First-principles data

When SrV3O9 [C222_1, orthorhombic] is calculated with DFT-r2SCAN, the mean atomic volume is 17.0 Å³/atom.

We ran DFT-r2SCAN on TiFe2Co5 [Pbam, orthorhombic] and found that its mean atomic volume is 11.7 Å³/atom.

When InSiS3 [P-31m, trigonal] is calculated with r²SCAN+rVV10, the mean atomic volume is 21.9 Å³/atom.

We ran DFT-r2SCAN on Th2BiP [R-3m, rhombohedral] and found that its mean atomic volume is 29.4 Å³/atom.

When Li2FePd3 [Cmmm, orthorhombic] is calculated with DFT-r2SCAN, the mean atomic volume is 13.3 Å³/atom.

We ran DFT-r2SCAN on Sc5Se7 [C2/m, monoclinic] and found that its mean atomic volume is 22.2 Å³/atom.

When Mn2Pd9Tl [P4/mmm, tetragonal] is calculated with DFT-r2SCAN, the mean atomic volume is 15.4 Å³/atom.

Experiment gives GaTe (C2/m) a volume of 29.94 Å³/atom (diffraction). When monoclinic GaTe [C2/m] is calculated with r²SCAN+rVV10, the mean atomic volume is 30.4 Å³/atom.

When MnPt2 [I41/amd] is calculated with DFT-r2SCAN, the mean atomic volume is 14.9 Å³/atom.

When Ti4WIr3 [I4/mmm, tetragonal] is calculated with DFT-r2SCAN, the mean atomic volume is 15.0 Å³/atom.

We ran DFT-r2SCAN on InGaTeSe [P-6m2] and found that its mean atomic volume is 31.3 Å³/atom.

When GdICl2 [P2_1/m, monoclinic] is calculated with DFT-r2SCAN, the mean atomic volume is 30.1 Å³/atom.